Ga3Zn (Pm-3m) by r²SCAN+rVV10 → volume 17 Å³ per atom
SrMn2SbBi (P3m1) by RPBE → maximum atom-resolved spin moment 3.551 μ_B
RbKDy2S4 (C2/m) by DFT-PBE → density 4.427 g/cm³, nearest-neighbor distance averaged over all atoms 2.895 Å, a 15.24 Å, cell length b 4.077 Å, unit-cell parameter c 7.063 Å, lattice parameter β (conventional cell) 98.83 °
TiW3Al2C2 (P3m1) by DFT-PBEsol → DOS near EF (about ±0.4 eV) 0.455 states/eV per atom
ordered CdTe0.5Se0.5 (P4/mmm) by rev-vdW-DF2 → bulk elastic modulus 57 GPa
β-MoB by rSCAN → DOS near EF (about ±0.2 eV) 0.423 states/eV per atom, average vF 6.034 10⁵ m/s
In2GaSb3 (P3m1) by DFT-PBEsol (remark: without LO-TO splitting) → top zone-centre optical mode 203 1/cm
LN-type ZnTiO3, +1% uniaxial strain along [1-100] by rigid-ion Morse (force field) → strain-induced change in total energy 0.878 meV atom⁻¹, σ_uniaxial (tensile > 0) 2.782 GPa
MnCl2 (C2/m), +2.4% biaxial strain in the (001) plane by DFT-r2SCAN → magnetic moment per atom 0.0 μB per atom
WFePtNi (P4mm) by PET-OMat-S (machine-learned potential) (remark: without LO-TO splitting) → top zone-centre optical mode 240 1/cm
ordered In0.5Sc0.5B2N3 (P3m1) by MACE-MPA-0 (machine-learned potential) → elastic stiffness c11 420.9 GPa, elastic stiffness c12 116.4 GPa, elastic stiffness c13 175.9 GPa, elastic stiffness c33 420.6 GPa, elastic stiffness c44 -87.26 GPa
PtIrSi (F-43m) by SevenNet-l3i5 (machine-learned potential) → volume 15 Å³ per atom
Zr2TiMoSe8 (P2/m), -4.5% uniaxial strain along [010], other dimensions held by PBE+D3(BJ) (remark: doubtful: the average over energy may be far from the value at the Fermi level itself, and can even change the other way) → DOS near EF (about ±0.4 eV) 0.465 states/eV per atom
Ru2Ni (P4/nmm), +2% biaxial strain in the (100) plane by vdW-DF → DOS near EF (about ±0.2 eV) 1.342 states/eV per atom
zinc-blende SnC by GW (G₀W₀@PBE) → calculated band-gap energy 1.1 eV
KAlRu2O6 (Imm2), +1% biaxial strain in the (001) plane, other dimensions held by DFT-r2SCAN → strain-induced change in total energy 2.462 meV atom⁻¹, mean in-plane stress (negative in compression) 4.043 GPa
BiSbTe3, sheet by SCAN → VBM depth below vacuum 5.2 eV
Sr2TiHfO6 (Amm2) by revPBE (remark: doubtful: it includes the strain energy of another functional's geometry) → enthalpy of formation -3.1 eV atom⁻¹
ScInN2 (P-3m1) by DFT-r2SCAN → enthalpy of formation -1.1 eV atom⁻¹
In4PAsSb2 (I-4) by DFT (LDA) → volume 30 Å³ per atom
wurtzite AlN (P6_3mc) by GW (G₀W₀@PBE) → calculated band-gap energy 5.8 eV; vs experiment: band gap = 6.2 eV (2H, 300 K)
PAs (R3m) by DFT-PBEsol (remark: doubtful: it relaxed to a cell whose proportions differ from the given one's by over 8%) → enthalpy of formation 0.0 eV atom⁻¹
Ta2CoNiSi2 (R3m), +3.38% shear strain between [11-20] and [1-100] by DFT-PBE → DOS near EF (about ±0.2 eV) 0.507 states/eV per atom
Ca2V2O5 (Pbam), +1.2% uniaxial strain along [100] by DFT-PBE (remark: not the ground state) → volume 12 Å³ per atom
MoS2, sheet by PET-MAD-S 1.6 (machine-learned potential) → lowest Γ-point phonon frequency excluding acoustic modes (imaginary reported as negative) 255.6 1/cm
BaAl2RuO6 (R32) by MACE-MPA-0 (machine-learned potential) → lowest Γ-point phonon frequency excluding acoustic modes (imaginary reported as negative) -268.4 1/cm
LiTaO3 (Cmcm) by SevenNet-l3i5+D3(BJ) (machine-learned potential) → volume 14 Å³ per atom; vs experiment: LiTaO3 (R3c): volume = 10.56 Å³/atom (diffraction)
β-HgS (F-43m), on the lattice of CdS by PET-OMat-S (machine-learned potential) → isotropic shear modulus μ (Hill approximation) 17.58 GPa, E_VRH 47.91 GPa, elastic stiffness c11 70.70 GPa, elastic stiffness c12 51.88 GPa, elastic stiffness c44 26.69 GPa, ν_VRH 0.363; vs experiment: unstrained HgS (cubic, F-43m): C11 = 81.3 GPa, C44 = 26.4 GPa; unstrained HgS (β, F-43m): C12 = 62.2 GPa (300 K)
Pd3Ni3GeSi2 (P-6), -3% biaxial strain in the (0001) plane by DFT-PBEsol → perpendicular strain ε⊥ along the (0001) normal 4.616 %
ordered Sr0.5Ca0.5TaO3 (P4/mmm) by LAK → DOS near EF (about ±0.2 eV) 0.249 states/eV per atom
Ti4CrAlN2 (P-6m2), +1% uniaxial strain along [0001], other dimensions held by DFT-PBEsol → magnetic moment per atom 0.3 μB per atom
ordered Hf0.25Zr0.5Ti0.25O2 (P-4m2) by DFT-PBE (remark: doubtful) → harmonic mean of the directional hole effective masses 1.608 m_e